Computed values

Q: What does DFT (r2SCAN) give for Zn3SmP3 (P6_3/mmc)?
A: The formation energy is -0.7 eV per atom.

Task: estimate the DFT (r2SCAN) result for Sc4As3Te (Cmmm).
Answer: formation energy -1.5 eV per atom

Q: What does DFT (r2SCAN) give for Th3Sb2N2 (C2/m)?
A: The formation energy is -1.6 eV per atom.

Task: estimate the DFT (r2SCAN) result for Mn2Cu3Sr4O4S4 (Ibam).
Answer: formation energy -1.9 eV per atom

Q: What does DFT (r2SCAN) give for Hg2GeO4 (Fddd)?
A: The formation energy is -1.0 eV per atom.

Task: estimate the DFT (r2SCAN) result for AlInAg2O4 (P-3m1).
Answer: formation energy -1.6 eV per atom

Q: What does DFT (r2SCAN) give for platinum cobaltate delafossite?
A: The formation energy is -1.1 eV per atom.

Q: What does DFT (r2SCAN) give for uranium mononitride (R-3m)?
A: The formation energy is -1.5 eV per atom.
When UN (Fm-3m) is measured, the formation enthalpy is -290 kJ/mol (298.15 K).

Q: What does DFT (r2SCAN) give for Be3ZnKF9 (P-6c2)?
A: The formation energy is -3.3 eV per atom.

Task: estimate the r²SCAN+U result for rubidium cobalt fluoride (Pm-3m).
Answer: formation energy -2.7 eV per atom

Task: estimate the DFT (r2SCAN) result for Ag2SrO3 (Pmmn).
Answer: formation energy -1.1 eV per atom

Q: What does r²SCAN+rVV10 give for CsCl-type tin(II) telluride?
A: The formation energy is 0.0 eV per atom.
Experimentally, SnTe (Fm-3m) has a formation enthalpy of -60.67 kJ/mol (298 K, mass spectrometry of the vapour).

Task: estimate the r²SCAN+rVV10 result for Bi3SeI7 (P3m1).
Answer: formation energy -0.5 eV per atom

Task: estimate the r²SCAN+U result for 6H-CrBaO3.
Answer: formation energy -2.6 eV per atom

Q: What does r²SCAN+U give for SrMo(BO3)2 (R-3)?
A: The formation energy is -2.7 eV per atom.

Task: estimate the DFT (r2SCAN) result for Sc4Au3LaO12 (Im-3).
Answer: formation energy -2.5 eV per atom

Q: What does DFT (r2SCAN) give for β-silver metavanadate (Cm)?
A: The formation energy is -1.9 eV per atom.

Q: What does DFT (r2SCAN) give for Nd3ReO7 (Cmcm)?
A: The formation energy is -3.1 eV per atom.

Q: What does r²SCAN+U give for RbZnVF6 (Imma)?
A: The formation energy is -3.0 eV per atom.

Q: What does DFT (r2SCAN) give for spinel cadmium chromium sulfide (Fd-3m)?
A: The formation energy is -1.0 eV per atom.

Q: What does DFT (r2SCAN) give for rock-salt indium(III) phosphide?
A: The formation energy is -0.1 eV per atom.
Measurements on InP (F-43m) find a formation enthalpy of -88.7 kJ/mol, or -0.46 eV/atom (298 K).

Task: estimate the DFT (r2SCAN) result for calcium metagermanate (C2/c).
Answer: formation energy -2.5 eV per atom
In the lab, CaGeO3 (P-1) shows a formation enthalpy of -1280 kJ/mol (298 K, thermochemical tables).

Q: What does DFT (r2SCAN) give for V3B4 (Immm)?
A: The formation energy is -0.9 eV per atom.
When V3B4 (Immm) is measured, the formation enthalpy is -486.6 kJ/mol (298 K).

Q: What does r²SCAN+rVV10 give for LiRbBr2 (Cmcm)?
A: The formation energy is -1.9 eV per atom.